Computed values

Crystal, Space group, System, Functional, Remark, Result, experiment
FeCo2Ni, P4/mmm, +1% uniaxial strain along [100], DFT-LDA, -, spin polarisation near the Fermi level -27.79 %; maximum spin magnetic moment on a single atom 2.390 Bohr magnetons; energy relative to the unstrained structure 0.534 meV per atom; uniaxial stress (tension positive) 1.737 GPa, -
TaGaN2O, C2/m, -, MACE-MPA-0 (machine-learned potential), without LO-TO splitting, highest-frequency Γ mode without LO–TO splitting 834 cm^-1, -
GaAl3Ta2Sc2Si4, C2, "(001) biaxial strain, ε∥ = -3%, ε⊥ = 0", DFT (PBEsol), -, computed band gap 0.00 eV, -
w-BN, P63mc, +2.4% uniaxial strain along [1-100], PET-OMAD-S (machine-learned potential), -, volume 6.0 A^3/atom, unstrained BN (F-43m): volume 5.91 Å³/atom (diffraction)
NbC (columbium carbide), P6_3mc, under 10 GPa, DFT (PBEsol), -, volume 11.9 A^3/atom, NbC (Fm-3m) at ambient pressure: volume 11.16 Å³/atom (diffraction)
Sn2LaKO6, P4/mmm, "(100) biaxial strain, ε∥ = +1.6%, ε⊥ = 0", DFT (PBEsol), -, mean nearest-neighbor separation 2.209 angstrom; smallest first-neighbour distance of lanthanum 2.697 angstrom; maximum distance from La to its first-shell neighbors 2.885 angstrom, -
In3Se2S, -, "2D form, biaxial strain ε∥ = +1%", PBEsol+D3(BJ), doubtful, electron affinity χ 4.57 eV, -
Ba2HfPbO6, P4/mmm, -, MACE-MPA-0 (machine-learned potential), without LO-TO splitting, highest-frequency Γ mode without LO–TO splitting 645 cm^-1, -
WHfO5, C2, under biaxial strain of +1.2% in the (100) plane, r2SCAN meta-GGA, -, maximum distance from W to its first-shell neighbors 2.127 angstrom; strain perpendicular to the (100) plane -0.554 %, -
GaAlCs2S4, C2, under biaxial strain of +2.4% in the (001) plane, DFT (PBEsol), doubtful, directional harmonic mean hole mass ⟨1/mh*⟩⁻¹ 2.410 m₀, -
cubic perovskite PbCrO3, Pm-3m, on the lattice of PbTiO3, DFT (PBEsol), -, mean density of states in a window of roughly ±0.2 eV centred on EF 0.644 states/eV per atom; spin polarisation near the Fermi level 100 %; maximum spin magnetic moment on a single atom 1.885 Bohr magnetons, "unstrained PbCrO3 (Pm-3m): ordered moment 1.9 μB (for Cr, 4.2 K)"
HgPt2Se3, P-3m1, -, SCAN, doubtful: it includes the strain energy of another functional's geometry, formation energy from the elements -0.44 eV per atom, -